Calculations on Sn3Ge4Si5 [P1] with rev-vdW-DF2 yield an electronic density of states near the Fermi level (within about 0.4 eV) of 0.091 states/eV per atom.
Calculations on Y2Ir3GaSi4 [P-4m2] with HSE12s yield an electronic density of states near the Fermi level (within about 0.4 eV) of 0.385 states/eV per atom.
With HISS, we obtain for a neutral Pd monovacancy (VPd) (next to 4 Cu, 4 Pd and 4 Sn) in Pd4Cu3Sn2 [C2/m] (36-site supercell) an electronic density of states near the Fermi level (within about 0.4 eV) of 0.261 states/eV per atom.
Calculations on Ir substituting for Hf (13-fold site) in Hf5Te4 [I4/m] (1 in 15) with HSE06 yield an electronic density of states near the Fermi level (within about 0.4 eV) of 0.461 states/eV per atom.
Calculations on Au3Ag2 [P4/m] with r²SCAN+SOC yield an electronic density of states near the Fermi level (within about 0.4 eV) of 0.249 states/eV per atom.
Calculations on Hf2Co6B [P4/mmm] with HISS (remark: doubtful: the cells may be in different spin or electronic states, so their differences needn't come from the stated change) yield an electronic density of states near the Fermi level (within about 0.4 eV) of 0.330 states/eV per atom, a near-EF spin polarization of 11.53 % and a largest local spin magnetic moment μ_spin of 1.584 μB.
With r2SCAN, we obtain for a Mn atom occupying a Cu lattice site (MnCu) (site 2 of 3) in Co6NiCu3 [P3m1] (with 8.33% manganese) an electronic density of states near the Fermi level (within about 0.4 eV) of 0.719 states/eV per atom, a near-EF spin polarization of -62.27 %, a total spin moment per cell of 48.48 μB and a largest local spin magnetic moment μ_spin of 3.535 μB.
Calculations on a Li atom occupying a Zn lattice site (LiZn) in Sc2ZnAl3 [Pmm2] (with 12.5% lithium) with r2SCAN yield an electronic density of states near the Fermi level (within about 0.4 eV) of 0.465 states/eV per atom.
With LDA (VWN), we obtain for a Ta atom occupying an In lattice site (TaIn) in Bi2Te3-type In2Te3 (with 25% tantalum) an electronic density of states near the Fermi level (within about 0.4 eV) of 0.544 states/eV per atom.
Calculations on a neutral Al-on-Mg antisite defect (AlMg) (next to 1 Al, 1 Cu and 10 Mg) in Mg14CuAl [P-6m2] (48-site supercell) with r2SCAN yield an electronic density of states near the Fermi level (within about 0.4 eV) of 0.334 states/eV per atom.
With r2SCAN, we obtain for Hf3ZrN4 [C2/c] an electronic density of states near the Fermi level (within about 0.4 eV) of 0.292 states/eV per atom.
With r2SCAN, we obtain for a neutral Ba monovacancy (VBa) in BaMg11Zn [C2/m] (52-site supercell) an electronic density of states near the Fermi level (within about 0.4 eV) of 0.437 states/eV per atom.
With WC, we obtain for a Bi atom occupying a Sb lattice site (BiSb) in SrPdSb [P63/mmc] (site fraction 1/8) an electronic density of states near the Fermi level (within about 0.4 eV) of 0.687 states/eV per atom.
With HSE06, we obtain for Ga substituting for Al (next to 8 Al and 4 Nb) in Ti2NbAl5 [I4/mmm] (1 in 25) an electronic density of states near the Fermi level (within about 0.4 eV) of 0.416 states/eV per atom.
With PBEsol, we obtain for a N atom occupying a S lattice site (NS) in tetragonal Cu3AsS4 (site fraction 1/16) an electronic density of states near the Fermi level (within about 0.4 eV) of 0.337 states/eV per atom.
Calculations on a neutral H interstitial defect (H_i) in HfCo4Zn8 [C2/m] (26-site supercell) with HSE06 (remark: doubtful: the cells may be in different spin or electronic states, so their differences needn't come from the stated change) yield an electronic density of states near the Fermi level (within about 0.4 eV) of 0.243 states/eV per atom, a near-EF spin polarization of 16.83 %, a total spin moment per cell of 15.05 μB and a largest local spin magnetic moment μ_spin of 1.870 μB.
Calculations on a Co atom occupying a Si lattice site (CoSi) in HfWSi [Pnma] (site fraction 1/8) with PBEsol yield an electronic density of states near the Fermi level (within about 0.4 eV) of 0.479 states/eV per atom.
With r2SCAN, we obtain for an Ag atom occupying an Au lattice site (AgAu) in AuCu2In [I-4m2] (site fraction 1/9) an electronic density of states near the Fermi level (within about 0.4 eV) of 0.279 states/eV per atom.
Calculations on a Sc atom occupying a Hf lattice site (ScHf) in HfPtNiZn [I-4m2] (site fraction 1/8) with PBEsol yield an electronic density of states near the Fermi level (within about 0.4 eV) of 0.437 states/eV per atom.
With LDA, we obtain for a Si atom occupying an Al lattice site (SiAl) (site 1 of 3) in AgAl5 [P-3m1] (site fraction 1/20) an electronic density of states near the Fermi level (within about 0.4 eV) of 0.388 states/eV per atom.
Calculations on a Pb atom occupying a Ga lattice site (PbGa) in Hf4FeGa [P4/mcc] (site fraction 1/4) with HSE06 yield an electronic density of states near the Fermi level (within about 0.4 eV) of 0.626 states/eV per atom.
With HSE06, we obtain for MgCo6Zn6 [C2/m] an electronic density of states near the Fermi level (within about 0.4 eV) of 0.234 states/eV per atom, a near-EF spin polarization of 22.33 % and a largest local spin magnetic moment μ_spin of 1.873 μB.
Calculations on a neutral Al-on-Cu antisite defect (AlCu) (next to 4 Al, 6 Cu and 2 Ni) in NiCu5Al2 [P4/mmm] (32-site supercell) with OFR2 yield an electronic density of states near the Fermi level (within about 0.4 eV) of 0.340 states/eV per atom.
With PBEsol, we obtain for a Hf atom occupying a Zr lattice site (HfZr) (3-fold site) in Zr3C2Sn [P63/mmc] (site fraction 1/18) an electronic density of states near the Fermi level (within about 0.4 eV) of 0.266 states/eV per atom.
With PBEsol, we obtain for a neutral Zr monovacancy (VZr) in Zr2Ir3PtSi4 [P-4m2] (30-site supercell) an electronic density of states near the Fermi level (within about 0.4 eV) of 0.440 states/eV per atom.
With BLYP, we obtain for RuRhPt2Al4 [P4mm] an electronic density of states near the Fermi level (within about 0.4 eV) of 0.293 states/eV per atom.
Calculations on B2 WMo [Pm-3m] with r²SCAN+SOC yield an electronic density of states near the Fermi level (within about 0.4 eV) of 0.506 states/eV per atom.
With r2SCAN, we obtain for Cd substituting for Ag in Sc2AgAl2 [P4/mbm] (1 in 6) an electronic density of states near the Fermi level (within about 0.4 eV) of 0.629 states/eV per atom.
With LDA, we obtain for a neutral In-on-Sn antisite defect (InSn) in In9Sn2Bi [P4/mmm] (24-site supercell) (remark: doubtful: the cells may differ in a second way, such as a distortion that only some of them made, so their differences needn't come from the stated change) an electronic density of states near the Fermi level (within about 0.4 eV) of 0.492 states/eV per atom.
Calculations on a Nb atom occupying a Pt lattice site (NbPt) (next to 3 Se and 3 Te) in Pt5Se6Te4 [P-3m1] (site fraction 1/20) with rVV10 yield an electronic density of states near the Fermi level (within about 0.4 eV) of 0.408 states/eV per atom.
When Fe3Ga (Fm-3m) is measured, the ordered moment is 2.5 μB (for Fe). Calculations on L12 Fe3Ga with LDA (VWN) yield an electronic density of states near the Fermi level (within about 0.4 eV) of 0.771 states/eV per atom, a near-EF spin polarization of -20.22 % and a largest local spin magnetic moment μ_spin of 2.311 μB.
With HSE06+D3(BJ), we obtain for a Cu atom occupying an Ag lattice site (CuAg) in AgS2 [Fmmm] (site fraction 1/10) an electronic density of states near the Fermi level (within about 0.4 eV) of 0.109 states/eV per atom.